First-principles data

Calculations on TaVTi2Se8 (P-1) with rVV10 yield a volume of 22.4 Å³ per atom.
With PET-OMAD-S (machine-learned potential), we obtain for BaAgAl6 (P4/mmm) a shear modulus (Hill average) of 31.91 GPa, a Young's modulus (Hill average) of 81.33 GPa, an elastic constant C11 of 100.4 GPa, an elastic constant C12 of 23.26 GPa, an elastic constant C13 of 49.13 GPa and an elastic constant C33 of 102.0 GPa.
Calculations on Y2NOCl (P3m1) with SevenNet-l3i5 (machine-learned potential) yield a shear modulus (Hill average) of 30.39 GPa, a Young's modulus (Hill average) of 80.82 GPa, an elastic constant C11 of 151.4 GPa, an elastic constant C12 of 84.66 GPa, an elastic constant C13 of 38.80 GPa and an elastic constant C33 of 110.4 GPa.
Calculations on C15 Co2Nb (Fd-3m) (under uniaxial strain of -3.6% in the [111] direction) with r2SCAN-L yield a volume of 12.3 Å³ per atom. Experimentally, unstrained Co2Nb (Fd-3m) has a volume of 12.95 Å³/atom (diffraction).